r²SCAN+rVV10 predicts that ordered In$_{0.125}$Ga$_{0.875}$As (F-43m, cubic) has a lattice thermal conductivity along a at 300 K by the Boltzmann equation in r2SCAN of 25.20 W/(m K), a lattice thermal conductivity along b at 300 K by the Boltzmann equation in r2SCAN of 25.20 W/(m K), a lattice thermal conductivity along c at 300 K by the Boltzmann equation in r2SCAN of 25.20 W/(m K), a free path beyond which half of the heat is carried at 300 K by the Boltzmann equation in r2SCAN of 252.8 nm, a mean lattice thermal conductivity with one isotope of each element at 300 K by the Boltzmann equation in r2SCAN of 25.50 W/(m K) and a share of the heat-carrying phonons' scattering that is by four-phonon collisions at 300 K by the Boltzmann equation in r2SCAN of 9.7 %.
DFT (r2SCAN) gives Br8 Na6 Sr1 (Fm-3m, cubic) a lattice thermal conductivity along a at 300 K by the Boltzmann equation in r2SCAN of 0.97 W/(m K), a lattice thermal conductivity along b at 300 K by the Boltzmann equation in r2SCAN of 0.97 W/(m K), a lattice thermal conductivity along c at 300 K by the Boltzmann equation in r2SCAN of 0.97 W/(m K), a free path beyond which half of the heat is carried at 300 K by the Boltzmann equation in r2SCAN of 17.5 nm, a mean lattice thermal conductivity with one isotope of each element at 300 K by the Boltzmann equation in r2SCAN of 0.97 W/(m K) and a share of the heat-carrying phonons' scattering that is by four-phonon collisions at 300 K by the Boltzmann equation in r2SCAN of 15.3 %.
DFT (r2SCAN) predicts that Ge1 In2 Te1 (I-42d, tetragonal) has a lattice thermal conductivity along a at 300 K by the Boltzmann equation in r2SCAN of 5.71 W/(m K), a lattice thermal conductivity along b at 300 K by the Boltzmann equation in r2SCAN of 5.71 W/(m K), a lattice thermal conductivity along c at 300 K by the Boltzmann equation in r2SCAN of 5.16 W/(m K), a free path beyond which half of the heat is carried at 300 K by the Boltzmann equation in r2SCAN of 102.2 nm, a mean lattice thermal conductivity with one isotope of each element at 300 K by the Boltzmann equation in r2SCAN of 5.59 W/(m K) and a share of the heat-carrying phonons' scattering that is by four-phonon collisions at 300 K by the Boltzmann equation in r2SCAN of 20.2 %.
r²SCAN+rVV10 gives Bi2Sb2S3 (R-3m) (remark: without scattering by electrons) a lattice thermal conductivity along a at 300 K by the Boltzmann equation in r2SCAN of 3.31 W/(m K), a lattice thermal conductivity along b at 300 K by the Boltzmann equation in r2SCAN of 3.31 W/(m K), a lattice thermal conductivity along c at 300 K by the Boltzmann equation in r2SCAN of 0.51 W/(m K), a mean lattice thermal conductivity with one isotope of each element at 300 K by the Boltzmann equation in r2SCAN of 2.39 W/(m K) and a lattice thermal conductivity in its best direction at 300 K by the Boltzmann equation in r2SCAN of 3.31 W/(m K).
DFT (r2SCAN) gives As1 Li1 O4 Zn1 (Imma, orthorhombic) a lattice thermal conductivity along a at 300 K by the Boltzmann equation in r2SCAN of 6.94 W/(m K), a lattice thermal conductivity along b at 300 K by the Boltzmann equation in r2SCAN of 10.23 W/(m K), a lattice thermal conductivity along c at 300 K by the Boltzmann equation in r2SCAN of 6.95 W/(m K), a free path beyond which half of the heat is carried at 300 K by the Boltzmann equation in r2SCAN of 37.1 nm, a mean lattice thermal conductivity with one isotope of each element at 300 K by the Boltzmann equation in r2SCAN of 8.16 W/(m K) and a share of the heat-carrying phonons' scattering that is by four-phonon collisions at 300 K by the Boltzmann equation in r2SCAN of 5.8 %.
DFT (r2SCAN) predicts that Rh1 Sb1 Te1 (P2$_1$3, cubic) has a lattice thermal conductivity along a at 300 K by the Boltzmann equation in r2SCAN of 16.44 W/(m K), a lattice thermal conductivity along b at 300 K by the Boltzmann equation in r2SCAN of 16.44 W/(m K), a lattice thermal conductivity along c at 300 K by the Boltzmann equation in r2SCAN of 16.44 W/(m K), a free path beyond which half of the heat is carried at 300 K by the Boltzmann equation in r2SCAN of 74.3 nm, a mean lattice thermal conductivity with one isotope of each element at 300 K by the Boltzmann equation in r2SCAN of 17.31 W/(m K) and a share of the heat-carrying phonons' scattering that is by four-phonon collisions at 300 K by the Boltzmann equation in r2SCAN of 5.6 %.
DFT (r2SCAN) predicts that Ga2 Ge1 N4 Zn1 (I-42m, tetragonal) has a lattice thermal conductivity along a at 300 K by the Boltzmann equation in r2SCAN of 84.71 W/(m K), a lattice thermal conductivity along b at 300 K by the Boltzmann equation in r2SCAN of 84.71 W/(m K), a lattice thermal conductivity along c at 300 K by the Boltzmann equation in r2SCAN of 88.58 W/(m K), a free path beyond which half of the heat is carried at 300 K by the Boltzmann equation in r2SCAN of 330.3 nm, a mean lattice thermal conductivity with one isotope of each element at 300 K by the Boltzmann equation in r2SCAN of 95.37 W/(m K) and a share of the heat-carrying phonons' scattering that is by four-phonon collisions at 300 K by the Boltzmann equation in r2SCAN of 3.3 %.
DFT (r2SCAN) predicts that O12 Y4 Zr3 (P-1, triclinic) has a lattice thermal conductivity along a at 300 K by the Boltzmann equation in r2SCAN of 6.36 W/(m K), a lattice thermal conductivity along b at 300 K by the Boltzmann equation in r2SCAN of 7.18 W/(m K), a lattice thermal conductivity along c at 300 K by the Boltzmann equation in r2SCAN of 5.38 W/(m K), a free path beyond which half of the heat is carried at 300 K by the Boltzmann equation in r2SCAN of 56.3 nm, a mean lattice thermal conductivity with one isotope of each element at 300 K by the Boltzmann equation in r2SCAN of 6.39 W/(m K) and a share of the heat-carrying phonons' scattering that is by four-phonon collisions at 300 K by the Boltzmann equation in r2SCAN of 3.7 %.
r²SCAN+rVV10 predicts that Ga2GeTe (I-42d) has a lattice thermal conductivity along a at 300 K by the Boltzmann equation in r2SCAN of 11.06 W/(m K), a lattice thermal conductivity along b at 300 K by the Boltzmann equation in r2SCAN of 11.06 W/(m K), a lattice thermal conductivity along c at 300 K by the Boltzmann equation in r2SCAN of 9.56 W/(m K), a free path beyond which half of the heat is carried at 300 K by the Boltzmann equation in r2SCAN of 91.1 nm, a mean lattice thermal conductivity with one isotope of each element at 300 K by the Boltzmann equation in r2SCAN of 10.89 W/(m K) and a share of the heat-carrying phonons' scattering that is by four-phonon collisions at 300 K by the Boltzmann equation in r2SCAN of 10.9 %.
DFT (r2SCAN) gives Na1 O2 Tb1 (I4$_1$/amd, tetragonal) a lattice thermal conductivity along a at 300 K by the Boltzmann equation in r2SCAN of 7.49 W/(m K), a lattice thermal conductivity along b at 300 K by the Boltzmann equation in r2SCAN of 7.49 W/(m K), a lattice thermal conductivity along c at 300 K by the Boltzmann equation in r2SCAN of 6.02 W/(m K), a free path beyond which half of the heat is carried at 300 K by the Boltzmann equation in r2SCAN of 85.4 nm, a mean lattice thermal conductivity with one isotope of each element at 300 K by the Boltzmann equation in r2SCAN of 7.01 W/(m K) and a share of the heat-carrying phonons' scattering that is by four-phonon collisions at 300 K by the Boltzmann equation in r2SCAN of 22.8 %.
DFT (r2SCAN) predicts that La1 O4 Sb1 (P2$_1$/c, monoclinic) has a lattice thermal conductivity along a at 300 K by the Boltzmann equation in r2SCAN of 3.09 W/(m K), a lattice thermal conductivity along b at 300 K by the Boltzmann equation in r2SCAN of 4.82 W/(m K), a lattice thermal conductivity along c at 300 K by the Boltzmann equation in r2SCAN of 5.23 W/(m K), a free path beyond which half of the heat is carried at 300 K by the Boltzmann equation in r2SCAN of 37.8 nm, a mean lattice thermal conductivity with one isotope of each element at 300 K by the Boltzmann equation in r2SCAN of 4.39 W/(m K) and a share of the heat-carrying phonons' scattering that is by four-phonon collisions at 300 K by the Boltzmann equation in r2SCAN of 8.4 %.
DFT (r2SCAN) gives O4 Pt1 Sn1 (I4$_1$md, tetragonal) a lattice thermal conductivity along a at 300 K by the Boltzmann equation in r2SCAN of 16.66 W/(m K), a lattice thermal conductivity along b at 300 K by the Boltzmann equation in r2SCAN of 16.66 W/(m K), a lattice thermal conductivity along c at 300 K by the Boltzmann equation in r2SCAN of 24.82 W/(m K), a free path beyond which half of the heat is carried at 300 K by the Boltzmann equation in r2SCAN of 58.7 nm, a mean lattice thermal conductivity with one isotope of each element at 300 K by the Boltzmann equation in r2SCAN of 19.69 W/(m K) and a share of the heat-carrying phonons' scattering that is by four-phonon collisions at 300 K by the Boltzmann equation in r2SCAN of 16.1 %.
DFT (r2SCAN) gives As1 Ga1 Mg2 N4 (Pmn2$_1$, orthorhombic) a lattice thermal conductivity along a at 300 K by the Boltzmann equation in r2SCAN of 66.66 W/(m K), a lattice thermal conductivity along b at 300 K by the Boltzmann equation in r2SCAN of 45.55 W/(m K), a lattice thermal conductivity along c at 300 K by the Boltzmann equation in r2SCAN of 65.06 W/(m K), a free path beyond which half of the heat is carried at 300 K by the Boltzmann equation in r2SCAN of 282.5 nm, a mean lattice thermal conductivity with one isotope of each element at 300 K by the Boltzmann equation in r2SCAN of 61.22 W/(m K) and a share of the heat-carrying phonons' scattering that is by four-phonon collisions at 300 K by the Boltzmann equation in r2SCAN of 2.2 %.
DFT (r2SCAN) predicts that Ca1 O3 Te1 (P2$_1$, monoclinic) has a lattice thermal conductivity along a at 300 K by the Boltzmann equation in r2SCAN of 0.70 W/(m K), a lattice thermal conductivity along b at 300 K by the Boltzmann equation in r2SCAN of 1.19 W/(m K), a lattice thermal conductivity along c at 300 K by the Boltzmann equation in r2SCAN of 1.27 W/(m K), a free path beyond which half of the heat is carried at 300 K by the Boltzmann equation in r2SCAN of 25.6 nm, a mean lattice thermal conductivity with one isotope of each element at 300 K by the Boltzmann equation in r2SCAN of 1.04 W/(m K) and a share of the heat-carrying phonons' scattering that is by four-phonon collisions at 300 K by the Boltzmann equation in r2SCAN of 14.9 %.
DFT (r2SCAN) gives ordered Ga$_{0.5}$Al$_{0.5}$O (R-3m, rhombohedral) (remark: without scattering by electrons) a lattice thermal conductivity along a at 300 K by the Boltzmann equation in r2SCAN of 45.83 W/(m K), a lattice thermal conductivity along b at 300 K by the Boltzmann equation in r2SCAN of 45.83 W/(m K), a lattice thermal conductivity along c at 300 K by the Boltzmann equation in r2SCAN of 22.74 W/(m K), a mean lattice thermal conductivity with one isotope of each element at 300 K by the Boltzmann equation in r2SCAN of 38.67 W/(m K) and a lattice thermal conductivity in its best direction at 300 K by the Boltzmann equation in r2SCAN of 45.83 W/(m K).
DFT (r2SCAN) predicts that In1 Sc1 Te2 (R-3m, rhombohedral) (remark: without scattering by electrons) has a lattice thermal conductivity along a at 300 K by the Boltzmann equation in r2SCAN of 1.14 W/(m K), a lattice thermal conductivity along b at 300 K by the Boltzmann equation in r2SCAN of 1.14 W/(m K), a lattice thermal conductivity along c at 300 K by the Boltzmann equation in r2SCAN of 0.63 W/(m K), a mean lattice thermal conductivity with one isotope of each element at 300 K by the Boltzmann equation in r2SCAN of 0.97 W/(m K) and a lattice thermal conductivity in its best direction at 300 K by the Boltzmann equation in r2SCAN of 1.14 W/(m K).
DFT (r2SCAN) predicts that Ag1 In1 S4 Zn2 (I-42m, tetragonal) has a lattice thermal conductivity along a at 300 K by the Boltzmann equation in r2SCAN of 3.88 W/(m K), a lattice thermal conductivity along b at 300 K by the Boltzmann equation in r2SCAN of 3.88 W/(m K), a lattice thermal conductivity along c at 300 K by the Boltzmann equation in r2SCAN of 3.54 W/(m K), a free path beyond which half of the heat is carried at 300 K by the Boltzmann equation in r2SCAN of 59.2 nm, a mean lattice thermal conductivity with one isotope of each element at 300 K by the Boltzmann equation in r2SCAN of 3.81 W/(m K) and a share of the heat-carrying phonons' scattering that is by four-phonon collisions at 300 K by the Boltzmann equation in r2SCAN of 26.4 %.
DFT (r2SCAN) predicts that Ba2 Ca1 O6 Te1 (Fm-3m, cubic) has a lattice thermal conductivity along a at 300 K by the Boltzmann equation in r2SCAN of 3.29 W/(m K), a lattice thermal conductivity along b at 300 K by the Boltzmann equation in r2SCAN of 3.29 W/(m K), a lattice thermal conductivity along c at 300 K by the Boltzmann equation in r2SCAN of 3.29 W/(m K), a free path beyond which half of the heat is carried at 300 K by the Boltzmann equation in r2SCAN of 8.8 nm, a mean lattice thermal conductivity with one isotope of each element at 300 K by the Boltzmann equation in r2SCAN of 3.31 W/(m K) and a share of the heat-carrying phonons' scattering that is by four-phonon collisions at 300 K by the Boltzmann equation in r2SCAN of 28.2 %.
r²SCAN+rVV10 predicts that 4H-PbI$_2$ has a lattice thermal conductivity along a at 300 K by the Boltzmann equation in r2SCAN of 0.86 W/(m K), a lattice thermal conductivity along b at 300 K by the Boltzmann equation in r2SCAN of 0.86 W/(m K), a lattice thermal conductivity along c at 300 K by the Boltzmann equation in r2SCAN of 0.38 W/(m K), a free path beyond which half of the heat is carried at 300 K by the Boltzmann equation in r2SCAN of 11.7 nm, a mean lattice thermal conductivity with one isotope of each element at 300 K by the Boltzmann equation in r2SCAN of 0.70 W/(m K) and a share of the heat-carrying phonons' scattering that is by four-phonon collisions at 300 K by the Boltzmann equation in r2SCAN of 20.9 %.
DFT (r2SCAN) gives ordered Hg$_{0.2}$Cd$_{0.8}$S (R3m, rhombohedral) a lattice thermal conductivity along a at 300 K by the Boltzmann equation in r2SCAN of 3.17 W/(m K), a lattice thermal conductivity along b at 300 K by the Boltzmann equation in r2SCAN of 3.17 W/(m K), a lattice thermal conductivity along c at 300 K by the Boltzmann equation in r2SCAN of 1.42 W/(m K), a free path beyond which half of the heat is carried at 300 K by the Boltzmann equation in r2SCAN of 19.0 nm, a mean lattice thermal conductivity with one isotope of each element at 300 K by the Boltzmann equation in r2SCAN of 2.64 W/(m K) and a share of the heat-carrying phonons' scattering that is by four-phonon collisions at 300 K by the Boltzmann equation in r2SCAN of 33.3 %.
r²SCAN+rVV10 predicts that Ga4Sb3P (I-42m) has a lattice thermal conductivity along a at 300 K by the Boltzmann equation in r2SCAN of 21.06 W/(m K), a lattice thermal conductivity along b at 300 K by the Boltzmann equation in r2SCAN of 21.06 W/(m K), a lattice thermal conductivity along c at 300 K by the Boltzmann equation in r2SCAN of 17.64 W/(m K), a free path beyond which half of the heat is carried at 300 K by the Boltzmann equation in r2SCAN of 226.2 nm, a mean lattice thermal conductivity with one isotope of each element at 300 K by the Boltzmann equation in r2SCAN of 20.39 W/(m K) and a share of the heat-carrying phonons' scattering that is by four-phonon collisions at 300 K by the Boltzmann equation in r2SCAN of 13.0 %.
DFT (r2SCAN) gives Ag2 Ca1 Ge1 S4 (P-42m, tetragonal) a lattice thermal conductivity along a at 300 K by the Boltzmann equation in r2SCAN of 0.79 W/(m K), a lattice thermal conductivity along b at 300 K by the Boltzmann equation in r2SCAN of 0.79 W/(m K), a lattice thermal conductivity along c at 300 K by the Boltzmann equation in r2SCAN of 0.58 W/(m K), a free path beyond which half of the heat is carried at 300 K by the Boltzmann equation in r2SCAN of 2.6 nm, a mean lattice thermal conductivity with one isotope of each element at 300 K by the Boltzmann equation in r2SCAN of 0.73 W/(m K) and a share of the heat-carrying phonons' scattering that is by four-phonon collisions at 300 K by the Boltzmann equation in r2SCAN of 28.4 %.
r²SCAN+rVV10 predicts that MgBe2Se3 (Cc) has a lattice thermal conductivity along a at 300 K by the Boltzmann equation in r2SCAN of 20.19 W/(m K), a lattice thermal conductivity along b at 300 K by the Boltzmann equation in r2SCAN of 18.97 W/(m K), a lattice thermal conductivity along c at 300 K by the Boltzmann equation in r2SCAN of 19.54 W/(m K), a free path beyond which half of the heat is carried at 300 K by the Boltzmann equation in r2SCAN of 150.6 nm, a mean lattice thermal conductivity with one isotope of each element at 300 K by the Boltzmann equation in r2SCAN of 21.75 W/(m K) and a share of the heat-carrying phonons' scattering that is by four-phonon collisions at 300 K by the Boltzmann equation in r2SCAN of 7.0 %.
DFT (r2SCAN) gives pyrite-type SnO$_2$ (Pa-3, cubic) a lattice thermal conductivity along a at 300 K by the Boltzmann equation in r2SCAN of 19.93 W/(m K), a lattice thermal conductivity along b at 300 K by the Boltzmann equation in r2SCAN of 19.93 W/(m K), a lattice thermal conductivity along c at 300 K by the Boltzmann equation in r2SCAN of 19.93 W/(m K), a free path beyond which half of the heat is carried at 300 K by the Boltzmann equation in r2SCAN of 47.2 nm, a mean lattice thermal conductivity with one isotope of each element at 300 K by the Boltzmann equation in r2SCAN of 20.61 W/(m K) and a share of the heat-carrying phonons' scattering that is by four-phonon collisions at 300 K by the Boltzmann equation in r2SCAN of 2.0 %. Experimentally, SnO2 (P42/mnm) has a thermal conductivity of 98 W/(m K) (along c, 300 K). Experimentally, SnO2 (rutile, P42/mnm) has a thermal conductivity of 55 W/(m K) (in the basal plane).
r²SCAN+rVV10 gives chalcopyrite CuAlS$_2$ a lattice thermal conductivity along a at 300 K by the Boltzmann equation in r2SCAN of 7.71 W/(m K), a lattice thermal conductivity along b at 300 K by the Boltzmann equation in r2SCAN of 7.71 W/(m K), a lattice thermal conductivity along c at 300 K by the Boltzmann equation in r2SCAN of 7.16 W/(m K), a free path beyond which half of the heat is carried at 300 K by the Boltzmann equation in r2SCAN of 309.7 nm, a mean lattice thermal conductivity with one isotope of each element at 300 K by the Boltzmann equation in r2SCAN of 7.55 W/(m K) and a share of the heat-carrying phonons' scattering that is by four-phonon collisions at 300 K by the Boltzmann equation in r2SCAN of 14.8 %.
r²SCAN+rVV10 gives ordered In$_{0.75}$Al$_{0.25}$P (P-43m, cubic) a lattice thermal conductivity along a at 300 K by the Boltzmann equation in r2SCAN of 37.70 W/(m K), a lattice thermal conductivity along b at 300 K by the Boltzmann equation in r2SCAN of 37.70 W/(m K), a lattice thermal conductivity along c at 300 K by the Boltzmann equation in r2SCAN of 37.70 W/(m K), a free path beyond which half of the heat is carried at 300 K by the Boltzmann equation in r2SCAN of 430.0 nm, a mean lattice thermal conductivity with one isotope of each element at 300 K by the Boltzmann equation in r2SCAN of 37.96 W/(m K) and a share of the heat-carrying phonons' scattering that is by four-phonon collisions at 300 K by the Boltzmann equation in r2SCAN of 20.6 %.
DFT (r2SCAN) gives Al2 N4 Sr3 (Pnna, orthorhombic) a lattice thermal conductivity along a at 300 K by the Boltzmann equation in r2SCAN of 2.74 W/(m K), a lattice thermal conductivity along b at 300 K by the Boltzmann equation in r2SCAN of 5.85 W/(m K), a lattice thermal conductivity along c at 300 K by the Boltzmann equation in r2SCAN of 2.63 W/(m K), a free path beyond which half of the heat is carried at 300 K by the Boltzmann equation in r2SCAN of 9.9 nm, a mean lattice thermal conductivity with one isotope of each element at 300 K by the Boltzmann equation in r2SCAN of 3.79 W/(m K) and a share of the heat-carrying phonons' scattering that is by four-phonon collisions at 300 K by the Boltzmann equation in r2SCAN of 5.7 %.
DFT (r2SCAN) predicts that rock-salt InN (Fm-3m) has a lattice thermal conductivity along a at 300 K by the Boltzmann equation in r2SCAN of 14.48 W/(m K), a lattice thermal conductivity along b at 300 K by the Boltzmann equation in r2SCAN of 14.48 W/(m K), a lattice thermal conductivity along c at 300 K by the Boltzmann equation in r2SCAN of 14.48 W/(m K), a free path beyond which half of the heat is carried at 300 K by the Boltzmann equation in r2SCAN of 55.8 nm, a mean lattice thermal conductivity with one isotope of each element at 300 K by the Boltzmann equation in r2SCAN of 14.50 W/(m K) and a share of the heat-carrying phonons' scattering that is by four-phonon collisions at 300 K by the Boltzmann equation in r2SCAN of 9.6 %. Measurements on InN (P63mc) find a thermal conductivity of 1.2 W/(cm K).
DFT (r2SCAN) gives Ag2InAlSe2S2 (C2) a lattice thermal conductivity along a at 300 K by the Boltzmann equation in r2SCAN of 0.55 W/(m K), a lattice thermal conductivity along b at 300 K by the Boltzmann equation in r2SCAN of 0.45 W/(m K), a lattice thermal conductivity along c at 300 K by the Boltzmann equation in r2SCAN of 0.64 W/(m K), a free path beyond which half of the heat is carried at 300 K by the Boltzmann equation in r2SCAN of 5.4 nm, a mean lattice thermal conductivity with one isotope of each element at 300 K by the Boltzmann equation in r2SCAN of 0.54 W/(m K) and a share of the heat-carrying phonons' scattering that is by four-phonon collisions at 300 K by the Boltzmann equation in r2SCAN of 36.0 %.
r²SCAN+rVV10 predicts that Mg1 P2 (Pna2$_1$, orthorhombic) has a lattice thermal conductivity along a at 300 K by the Boltzmann equation in r2SCAN of 10.13 W/(m K), a lattice thermal conductivity along b at 300 K by the Boltzmann equation in r2SCAN of 10.80 W/(m K), a lattice thermal conductivity along c at 300 K by the Boltzmann equation in r2SCAN of 13.48 W/(m K), a free path beyond which half of the heat is carried at 300 K by the Boltzmann equation in r2SCAN of 128.6 nm, a mean lattice thermal conductivity with one isotope of each element at 300 K by the Boltzmann equation in r2SCAN of 11.58 W/(m K) and a share of the heat-carrying phonons' scattering that is by four-phonon collisions at 300 K by the Boltzmann equation in r2SCAN of 8.1 %.
DFT (r2SCAN) predicts that Au1 O2 Sc1 (R-3m, rhombohedral) has a lattice thermal conductivity along a at 300 K by the Boltzmann equation in r2SCAN of 14.95 W/(m K), a lattice thermal conductivity along b at 300 K by the Boltzmann equation in r2SCAN of 14.95 W/(m K), a lattice thermal conductivity along c at 300 K by the Boltzmann equation in r2SCAN of 20.49 W/(m K), a free path beyond which half of the heat is carried at 300 K by the Boltzmann equation in r2SCAN of 40.7 nm, a mean lattice thermal conductivity with one isotope of each element at 300 K by the Boltzmann equation in r2SCAN of 16.80 W/(m K) and a share of the heat-carrying phonons' scattering that is by four-phonon collisions at 300 K by the Boltzmann equation in r2SCAN of 14.7 %.
DFT (r2SCAN) gives Ag1 Al1 S4 Zn2 (I-42m, tetragonal) a lattice thermal conductivity along a at 300 K by the Boltzmann equation in r2SCAN of 4.69 W/(m K), a lattice thermal conductivity along b at 300 K by the Boltzmann equation in r2SCAN of 4.69 W/(m K), a lattice thermal conductivity along c at 300 K by the Boltzmann equation in r2SCAN of 3.49 W/(m K), a free path beyond which half of the heat is carried at 300 K by the Boltzmann equation in r2SCAN of 103.2 nm, a mean lattice thermal conductivity with one isotope of each element at 300 K by the Boltzmann equation in r2SCAN of 4.37 W/(m K) and a share of the heat-carrying phonons' scattering that is by four-phonon collisions at 300 K by the Boltzmann equation in r2SCAN of 23.4 %.